First-principles data

CoZr₂Sb (P2₁/m, #11)
functional: DFT-PBEsol
frequency of the lowest Γ-point optical mode (negative values denote imaginary frequencies): 75.76 cm⁻¹

Sn₂Ir (C2/m, #12)
functional: DFT-r2SCAN
cell volume per atom: 21 A^3/atom
experiment: Sn2Ir (Fm-3m): volume 21.22 Å³/atom (diffraction)

Al₄AgNi₂ (R3m, #160)
functional: MACE-MPA-0 (machine-learned potential)
second-order elastic constant C44: 38.12 GPa
VRH Poisson's ratio: 0.347
polycrystalline longitudinal sound velocity: 5.259 km s⁻¹
v_t (polycrystal): 2.545 km s⁻¹
Debye temperature Θ_D from the average sound velocity: 348.9 K

Ta4Nb2C3 (P3m1)
functional: DFT-PBEsol
second-order elastic constant C33: 498.2 GPa
second-order elastic constant C44: 119.3 GPa
VRH Poisson's ratio: 0.277
polycrystalline longitudinal sound velocity: 5.883 km s⁻¹
v_t (polycrystal): 3.269 km s⁻¹
Debye temperature Θ_D from the average sound velocity: 453.2 K

GaNbHfC (P6̄m2, #187), lattice fixed to that of TiNbGaC
functional: HSEsol
calculated E_g: 0.0 eV

Al₂Rh₄FeAg (P4/mmm, #123)
functional: DFT-r2SCAN
DOS within ~0.2 eV of E_F: 0.411 states/eV per atom
electron spin polarization in an energy window around E_F: -26.60 %
G_VRH: 83.94 GPa
Young's modulus E in the Hill approximation: 221.2 GPa
second-order elastic constant C11: 325.6 GPa
second-order elastic constant C12: 115.3 GPa

Ni₇LaO₁₂ (Im3̄, #204), at p = 9 GPa
functional: DFT-PBEsol
remark: doubtful
cell volume per atom: 9 A^3/atom

Ta3ReS8 (P-6m2)
functional: LAK
DOS within ~0.4 eV of E_F: 0.571 states/eV per atom

Ni₃MnS₄ (P4̄3m, #215), lattice fixed to that of ZnNi₃S₄
functional: PBEsol+DMFT
largest lasting magnetic moment of any d shell in the paramagnetic regime: 0.095 Bohr magnetons
maximum instantaneous local moment of a d shell: 1.971 Bohr magnetons
quasiparticle mass enhancement: 1.315

MnLaSiN (P4/nmm, #129), -1.2% uniaxial strain parallel to [001]
functional: DFT-r2SCAN
total magnetic moment per atom: 0.5 μB per atom

AlIrZrBe (P4̄2m, #111)
functional: DFT-r2SCAN
DOS within ~0.4 eV of E_F: 0.290 states/eV per atom
ΔE relative to the F4̄3m configuration: 117.0 meV atom⁻¹

In₄SeS₃ (Cm, #8)
functional: r2SCAN+D3(BJ)
harmonic average of the effective mass of holes over crystal directions: 0.283 m_0

Cs2RbCoO6 (Fm-3m)
functional: DFT-PBEsol
enthalpy of formation: -0.8 eV per atom

C₂₀H₂₀S₂ (P1̄, #2)
functional: SCC-DFTB+LJ (tight binding)
remark: doubtful
conduction-band effective mass: 7.31 m_0

Cu₂PuSi₂ (I4/mmm, #139)
functional: DFT-HSE06
DOS within ~0.4 eV of E_F: 0.495 states/eV per atom
maximum atom-resolved spin moment: 4.868 Bohr magnetons

Ti4InSiC2 (P-6m2)
functional: DFT-r2SCAN
cell volume per atom: 14 A^3/atom